Calculated properties

Calculations on cubic calcium zirconium oxide [Pm-3m] with optB88-vdW yield an atomic volume of 14 Å^3/atom. As measured, CaZrO3 (Pm-3m) has a volume of 12.99 Å³/atom (diffraction).

Calculations on ZrVSi2 [Pmc2_1] with LAK (remark: doubtful: it includes the strain energy of another functional's geometry) yield a formation energy of -0.5 eV atom⁻¹.

Calculations on ScYAl2O6 [P-3m1] with r²SCAN yield a formation energy of -3.5 eV atom⁻¹.

With HSE, we obtain for GeSiO4 [P21] (-3.6% biaxial strain in the (100) plane) a calculated energy gap of 5.8 eV.

Calculations on ZnSiN2 [P3m1] with revPBE+D3(BJ) yield a m_h* (harmonic average over directions) of 0.684 m₀.

With WC, we obtain for Ca2SrPBi [P4/mmm] (remark: doubtful) a DOS near E_F (about ±0.2 eV) of 0.054 states/eV per atom.

Calculations on MgCdZn2O4 [Amm2] (uniaxially strained by +1.5% along [010], zero transverse strain) with PBE+D4 yield a m_h* (harmonic average over directions) of 0.493 m₀, a strain energy per atom of 1.327 meV per atom and a uniaxial stress (tension positive) of 2.044 GPa.

Calculations on Pb2SbVO6 [Pmm2] with GGA-PBEsol yield an atomic volume of 13 Å^3/atom.

With GW (G0W0 from PBE), we obtain for 1T-tin(IV) selenide [P-3m1] ((0001)-plane biaxial strain: +2%) a calculated energy gap of 0.5 eV. Experimentally, unstrained SnSe2 (P-3m1) has a band gap of 1.23 eV (piezoreflectance and absorption).

Calculations on InC [Fm-3m] (in the InN lattice) with PET-OMAD-S (machine-learned potential) yield a bulk modulus B of 196 GPa.

Calculations on LiEuGa [P6_3mc] with PBE+U yield a lattice constant a of 9.652 angstrom and a unit cell dimension c of 7.481 angstrom.

Calculations on Mo6Cu7 [R-3m] with MACE-MPA-0 (machine-learned potential) yield a formation energy of 0.2 eV atom⁻¹.

With PBEsol+D3(BJ)-ATM+SOC, we obtain for an ultrathin sheet of Ga2SeS (remark: without LO-TO splitting) a highest optical phonon frequency at Γ of 344 cm⁻¹.

With GGA-PBE, we obtain for SrMg2N2 [P-3m1] ((0001)-plane biaxial strain: -1.2%) an ε_zz (z normal to the (0001) plane) of 0.664 %.

Calculations on TaPtS4 [P2/m] (at 1.5 GPa) with r2SCAN+D3(BJ) yield a lattice constant a of 5.505 angstrom, a b of 3.493 angstrom, a unit cell dimension c of 5.972 angstrom, a ρ of 7.292 g/cm3, an average nearest-neighbor distance of 2.416 angstrom and a distance from platinum to the closest atom in its first coordination shell of 2.412 angstrom.

Calculations on rock-salt BaSe [Fm-3m] (+1.2% uniaxial strain along [111]) with PET-OMat-S (machine-learned potential) yield an atomic volume of 38 Å^3/atom. As measured, unstrained BaSe (Fm-3m) has a volume of 35.94 Å³/atom (diffraction).